First-principles data

At the PBEsol level, the point defect Zn_Cu (6-fold site) in CdCuGd (P31m) (1 in 9) shows a density of states within about 0.4 eV of the Fermi level of 0.951 states/eV per atom, a spin polarisation near the Fermi level of -20.55 % and a largest spin moment on one atom of 7.033 μB.

At the PBEsol level, the point defect Mn_Cu in Al6CuTa (P4/mmm) (1 in 4) shows a density of states within about 0.4 eV of the Fermi level of 0.482 states/eV per atom.

According to PET-OMat-S (machine-learned potential), a (010)-oriented surface of BiScS2 (C2/c) (3.6 Å film) has a surface energy of 0.4 J/m2.

At the optB88-vdW level, the (111) surface of Y6In2C (Fm-3m) (5.6 Å film) shows a work function of 3.8 eV.

At the r²SCAN+rVV10 level, a (010)-oriented surface of Cu2Mg5Ca (Immm) (4.1 Å film) shows a work function of 3.2 eV.

At the r2SCAN level, the point defect As_Fe in L10 FeNi (1 in 16) shows a substitution energy of 0.1 eV.

At the r2SCAN level, a (100)-oriented surface of tetragonal Al3PdCe (6.4 Å film) shows a calculated band gap of 0.0 eV. Measurements on bulk Al3PdCe (alloy, I4mm) find a band gap of 0 eV (metallic, no gap).

At the SOGGA level, A15 SnNb3 shows a density of states within about 0.4 eV of the Fermi level of 1.188 states/eV per atom.

According to MS-B86bl, GaCu2AgSc4 (R-3m) has a density of states within about 0.4 eV of the Fermi level of 0.719 states/eV per atom.

At the HISS level, GaAl4Zn3 (R-3m) shows a bulk modulus of 82 GPa.

At the r2SCAN level, the point defect C_i^{0} in InZr4Te8 (R-3m) (26-atom cell) shows a largest shift of a host atom of 0.980 Å.

According to r²SCAN+SOC, Ca3Au4Ge2 (C2/m) has a density of states within about 0.4 eV of the Fermi level of 0.408 states/eV per atom.

At the r2SCAN level, Mn3Ag3Na3Te5S (P31m) (middle pair) (remark: not the ground state) shows a net spin moment of the cell of 30 μB, a largest spin moment on one atom of 4.471 μB and an interaction energy of the pair (negative for attraction) of -0.066 eV.

According to r²SCANh, Bi2Sr3 (P-3m1) has a calculated band gap of 1.0 eV.

At the PBEsol level, Sn2RhZnSr (P4/nmm) (remark: doubtful) shows a density of states within about 0.2 eV of the Fermi level of 0.471 states/eV per atom.

According to r2SCAN, CrGe2 (Pnma) has a formation energy of 0.2 eV/atom.

According to r²SCAN+rVV10, PdNi3PtLa (Imma) (remark: doubtful: the cell and its end members may not have kept one structure) has an energy of mixing from LaPtPd4 and LaPtNi4 in the Cmmm structure of 33.37 meV/atom.

According to HSE06, Hf2PbBaO6 (Imm2) has a formation energy of -3.1 eV/atom.

At the r²SCAN+SOC level, the (11-20) surface of Zr4ZnGaC2 (P-6m2) (6.6 Å film) (remark: doubtful: it includes the strain energy of another functional's geometry) shows a surface energy of 1.8 J/m2.

According to PBEsol, a (100)-oriented slab of IrRu3Hf4 (about 11 Å thick ({110} on the underlying cubic axes), with Co for the outermost Ru) has a density of states within about 0.2 eV of the Fermi level of 0.439 states/eV per atom.

According to HSE06, GaNiLa2Si2 (Imm2) (remark: doubtful: it includes the strain energy of another functional's geometry) has a formation energy of -0.8 eV/atom.

According to PBEsol, Zn2AgMg4Sr (R-3m) has an elastic constant C33 of 42.30 GPa, an elastic constant C44 of 18.82 GPa and a Poisson's ratio (Hill average) of 0.279.

According to LDA, Y6CSe3S2 (C2/m) has a density of states within about 0.4 eV of the Fermi level of 0.360 states/eV per atom.

At the PBEsol level, a (010)-oriented surface of Zn8Pt2Mn (Immm) (10.5 Å film) (remark: not the ground state) shows a surface energy of 1.1 J/m2.

According to SCAN0, P substituting for Se in RbFeSe2 (C2/c) (1 in 16) has a net spin moment of the cell of 1 μB and a largest spin moment on one atom of 3.820 μB.

At the EAM (force field) level, a (110)-oriented surface of AgTiZr (I4mm) (8.7 Å film) shows a surface energy of 1.4 J/m2.

According to LDA, a sheet of ZrSHCl (R3m) (2 layers) (remark: doubtful) has an electron affinity of 6.1 eV.

According to PBEsol, a neutral Sb-on-Pd antisite (site 1 of 4) in Cr2Pd9Sb (P4/mmm) (24-atom cell) has a density of states within about 0.4 eV of the Fermi level of 0.979 states/eV per atom, a spin polarisation near the Fermi level of 42.23 % and a largest spin moment on one atom of 2.911 μB.

At the TM level, a (11-20)-oriented surface of NiSr2Ge (R3m) (10.5 Å film) shows a density of states within about 0.2 eV of the Fermi level of 0.917 states/eV per atom.

According to r2SCAN, a neutral Sc vacancy (14-fold site) in Sc6NiGa2 (P-62m) (27-atom cell) has a largest shift of a host atom of 0.357 Å.

At the SevenNet-l3i5 (machine-learned potential) level, SnGe3Se3Te (R3m) shows a shear modulus (Hill average) of 15.49 GPa, a Young's modulus (Hill average) of 40.61 GPa, an elastic constant C11 of 75.47 GPa, an elastic constant C12 of 27.48 GPa, an elastic constant C13 of 27.23 GPa and an elastic constant C33 of 34.20 GPa.

According to r2SCAN, MoYN3 (Ama2) has a volume of 15 Å³/atom.